DFT results

Q: What does PBEsol give for a substitutional Pb dopant in body-centered cubic columbium (1 in 32) (remark: doubtful)?
A: The substitutional energy is 0.20 eV.

Task: estimate the PBEsol result for a (100) film of SnGeSiN4 (about 14 Å thick (on the ordered crystal's own axes)).
Answer: a-axis length 3.123 Å, cell length b 8.198 Å, average distance from each atom to its closest neighbor 1.802 Å and vertical height h between the lowest and highest atoms 12.04 Å

Q: What does PET-OMat-S (machine-learned potential) give for As incorporated on the Al sublattice in CsCl-type ruthenium monoaluminide (1 in 16)?
A: The substitutional energy is 0.34 eV.

Task: estimate the vdW-DF2 result for a sheet of Mo2ReS3Se3 [Cm] (2 layers) (remark: doubtful).
Answer: vacuum work function 4.50 eV

Task: estimate the HSE06 result for a sheet of PbZnSeTe [R3m] (4 layers) (remark: doubtful).
Answer: VBM depth below vacuum 5.12 eV

Q: What does PET-OMat-S (machine-learned potential) give for the (100) surface plane of In2GaN3 [Cmc21] (10.4 Å film)?
A: The surface energy σ is 1.39 J m⁻².

Task: estimate the SevenNet-0 (machine-learned potential) result for SnSiO4 [Pc].
Answer: cell volume per atom 18.6 Å³/atom

Q: What does LDA give for VB (vanadium monoboride) [Fm-3m]?
A: The density of states N(E) averaged over approximately E_F ± 0.4 eV is 0.281 states/eV per atom.

Q: What does PBEsol give for Al3In2BN6 [P1]?
A: The electron effective mass is 0.29 m0.

Task: estimate the r2SCAN+rVV10 result for Pt substituting for Rh in CaRh2 [Fd-3m] (1 in 16).
Answer: substitutional energy -1.07 eV

Q: What does PBE give for the (110) surface plane of rock-salt cadmium(II) sulfide (5.7 Å film)?
A: The vacuum work function is 4.85 eV.
Experiment gives CdS (P63mc) a work function of 5.01 eV.

Task: estimate the PBEsol result for the (001) surface plane of Na2S (disodium sulfide) [Pnma] (4.2 Å film).
Answer: surface energy σ 0.32 J m⁻²

Task: estimate the PBEsol result for the (110) surface plane of zinc-blende gallium monophosphide [F-43m] (9.7 Å film).
Answer: VBM depth below vacuum 5.34 eV
Experimentally, it has an ionisation energy of 5.95 eV ((110) face).

Task: estimate the PBE result for In2Ga3P5 [Imm2].
Answer: a-axis length 4.014 Å, cell length b 20.16 Å, cell length c 5.674 Å, mass density 4.293 g/cm3, average distance from each atom to its closest neighbor 2.417 Å and shortest interatomic distance d_min 2.379 Å

Q: What does LDA give for the (110) surface plane of c-boron nitride (9.0 Å film)?
A: The computed energy band gap is 2.17 eV.
As measured, bulk BN (cubic (zincblende), F-43m) has a band gap of 6.0 eV (indirect).

Task: estimate the r2SCAN+D3(BJ) result for In2TeSe [P3m1].
Answer: formation energy -0.54 eV/atom

Q: What does MACE-MPA-0 (machine-learned potential) give for a neutral O vacancy (next to 2 Zr) in Ba2ZrSnO6 [P4/mmm] (30-atom cell, from the pure elements)?
A: The defect formation enthalpy ΔH_f is 5.63 eV.

Task: estimate the PBE+D3(BJ) result for a sheet of ZrAsBr [P3m1] (1 layer).
Answer: average distance from each atom to its closest neighbor 2.693 Å, vertical height h between the lowest and highest atoms 3.284 Å and a-axis length 3.785 Å

Task: estimate the LAK result for HInO2 [Pmn21] (remark: doubtful: it includes the strain energy of another functional's geometry).
Answer: formation energy -1.71 eV/atom

Q: What does r2SCAN give for the (100) surface plane of MoIrCuAl6 [I4mm] (8.0 Å film)?
A: The surface energy σ is 1.42 J m⁻².

Q: What does MACE-MPA-0 (machine-learned potential) give for the (110) surface plane of NbW2Si6 [C2/m] (8.6 Å film)?
A: The surface energy σ is 2.23 J m⁻².

Task: estimate the PBE result for the (100) surface plane of Ga2NP [Pmn21] (3.5 Å film).
Answer: electron affinity 2.64 eV

Q: What does HSE06@PBE give for Se5S4 [P1]?
A: The computed energy band gap is 1.67 eV.

Q: What does RPBE+D3 give for Sb incorporated on the Zn sublattice (site 1 of 4) in CdZn4SSe4 [Cm] (1 in 12) (remark: doubtful: it includes the strain energy of another functional's geometry)?
A: The substitutional energy is 2.38 eV.